Simulation summary

When LiScCuAl (F-43m) is calculated with rev-vdW-DF2, the density of states within about 0.2 eV of the Fermi level is 0.136 states/eV per atom, the shear modulus (Hill average) is 61.88 GPa, the Young's modulus (Hill average) is 147.5 GPa, the elastic constant C11 is 135.8 GPa, the elastic constant C12 is 51.65 GPa and the elastic constant C44 is 80.17 GPa.
When 4H-ZnS (ε_[11-20] = +2.4%, uniaxial) is calculated with GLLB-SC, the computed band gap is 3.56 eV. As measured, unstrained ZnS (4H, P63mc) has a band gap of 3.85 eV.
We ran DFT (PBEsol) on NaIrSSe (R3m) and found that its volume is 22.8 Å³ per atom.
We ran HSE06 hybrid DFT on WP2 (Cmc21) (-2% biaxial strain in the (100) plane) and found that its computed band gap is 0.00 eV. Experimentally, unstrained WP2 (Cmc21) has a band gap of 0 eV (a metal, no gap).
When NbMoSi4C6 (P3m1) is calculated with r2SCAN meta-GGA, the density is 4.526 g/cm³, the mean distance to the nearest neighbour is 1.920 Å, the lattice constant a is 3.127 Å, the lattice constant c is 16.18 Å and the mean distance from the Nb site to its 4 nearest neighbours is 2.078 Å.
We ran HSE06 hybrid DFT on InGaAlP3 (P3m1) and found that its computed smallest direct gap is 1.990 eV.
We ran WC on Cs3NbO4 (Imm2) and found that its volume is 25.1 Å³ per atom.
When Sn2PbS2I2 (C2/m) is calculated with r2SCAN meta-GGA, the hole mass (harmonic mean over directions) is 0.421 m_e, the highest zone-centre vibration of the computed cell is 254.4 cm⁻¹ and the energy of mixing from Pb3S2I2 and Sn3S2I2 in the C2/m structure is -8.854 meV/atom.
When La2AgAu (R-3m) is calculated with HSE06 hybrid DFT (remark: without LO-TO splitting), the highest zone-center phonon frequency is 109 cm⁻¹.
We ran r2SCAN meta-GGA on MgY3N (Pm-3m) (biaxially strained by -1.5% in the (001) plane) and found that its lowest optical phonon at the zone centre (negative if imaginary) is 117.4 cm⁻¹.
We ran HSE06 hybrid DFT on DyMn2Si2 (I4/mmm) and found that its density of states within about 0.2 eV of the Fermi level is 0.240 states/eV per atom, its spin polarisation near the Fermi level is -28.88 % and its largest spin moment on one atom is 5.002 μB.
When MgCd3STe3 (Pm) is calculated with HSE06 hybrid DFT, the volume is 32.2 Å³ per atom.